Calculated properties

Within r²SCAN+rVV10, BiB3O6 (BiBO) in C2 is found to have a volume of 10.8 Å³ per atom. Experiment gives BiB3O6 (C2) a volume of 11.13 Å³/atom (diffraction).
Co1 H4 Mg1 Na1 in I4mm was studied in r2SCAN, where its volume equals 9.2 Å³ per atom.
Cs1 Cu1 Hg1 Te2 in I-4m2 was studied in r2SCAN, where its volume equals 32.5 Å³ per atom.
Within HSE06, Au1 Cs1 Se1 in Cmcm is found to have a volume of 38.4 Å³ per atom. As measured, Au1 Cs1 Se1 (Cmcm) has a volume of 35.34 Å³/atom (diffraction).